DFT-PBEsol run on SmRh₂B₂C in #139 finished: mean atomic volume = 12 Å3/atom
r2SCAN+rVV10 run on Zr₄NiGa in #124 finished: mean atomic volume = 19 Å3/atom
r2SCAN+D3(BJ)-ATM run on CaScCu₂Ga₂ in #164 finished: mean atomic volume = 18 Å3/atom
DFT-PBEsol run on Fe₃Si in #194 finished: mean atomic volume = 11 Å3/atom [lab value: Fe3Si (Fm-3m): volume 11.24 Å³/atom (diffraction)]
MACE-MPA-0 (machine-learned potential) run on Ca₄Bi₄O₈IBrCl₂ in #8 finished: mean atomic volume = 21 Å3/atom
DFT-r2SCAN run on Sc₂HfGa in #123 finished: mean atomic volume = 21 Å3/atom
SevenNet-0 (machine-learned potential) run on CaAg₂SiSe₄ in #23 finished: mean atomic volume = 25 Å3/atom
WC run on Al3PAs2 in Imm2 finished: mean atomic volume = 22 Å3/atom
r2SCAN+rVV10 run on HgPb₂Br₄ in #12 finished: mean atomic volume = 36 Å3/atom
DFT-PBEsol run on Ir4Co in I4/m finished: mean atomic volume = 13 Å3/atom
DFT-PBEsol run on TiAuZnAl in #10 finished: mean atomic volume = 15 Å3/atom
DFT-PBEsol run on BaSrCoVO₆ in #216 finished: mean atomic volume = 11 Å3/atom
DFT-r2SCAN run on Sc2Hf3ZrZn6 in I4mm finished: mean atomic volume = 18 Å3/atom
PET-OMAD-S (machine-learned potential) run on Nb₄Cu₈Al₃Ga in #139 finished: mean atomic volume = 14 Å3/atom
PET-OMat-S (machine-learned potential) run on Mg₄ZnIn₅ in #2 finished: mean atomic volume = 23 Å3/atom
DFT-PBEsol run on Na₂TlPO₄ in #121 finished: mean atomic volume = 14 Å3/atom
SevenNet-l3i5+D3(BJ) (machine-learned potential) run on MgCd₂Cl₆ in #12 finished: mean atomic volume = 24 Å3/atom
DFT-PBEsol run on CaMg2PBi in P3m1 finished: mean atomic volume = 25 Å3/atom
DFT-r2SCAN run on SnSiC₄N₈ in #215 finished: mean atomic volume = 24 Å3/atom
DFT-PBEsol run on KLaZrSnO₆ in #82 finished: mean atomic volume = 13 Å3/atom
GAM run on Ba₂Mg₂AsPO in #63 finished: mean atomic volume = 24 Å3/atom
MACE-MPA-0 (machine-learned potential) run on Co₂Pt₂Cu₅ in #44 finished: mean atomic volume = 13 Å3/atom
DFT-r2SCAN run on Zr₆AlGaP in #174 finished: mean atomic volume = 20 Å3/atom
DFT-r2SCAN run on Nb₂MoNi in #123 finished: mean atomic volume = 16 Å3/atom
DFT-HSE06 run on ZnCd4S2Te3 in Cm finished: mean atomic volume = 30 Å3/atom
r2SCAN+D3(BJ) run on SnTa₂S₆ in #2 finished: mean atomic volume = 20 Å3/atom
DFT-HSE06 run on Mg₂NF in #227 finished: mean atomic volume = 11 Å3/atom [lab value: Mg2NF (I41/amd): volume 11.00 Å³/atom (diffraction)]
DFT-PBEsol run on BeZn₂Hg₂Te₅ in #1 finished: mean atomic volume = 29 Å3/atom
Stillinger-Weber (force field) run on Zn₃S₂Te in #44 finished: mean atomic volume = 23 Å3/atom
MACE-MPA-0 (machine-learned potential) run on Ir₂CoAl in #156 finished: mean atomic volume = 14 Å3/atom
DFT-PBEsol run on Ti₈V₃CrIr₄ in #221 finished: mean atomic volume = 14 Å3/atom
DFT-r2SCAN run on TaNiSi in #62 finished: mean atomic volume = 13 Å3/atom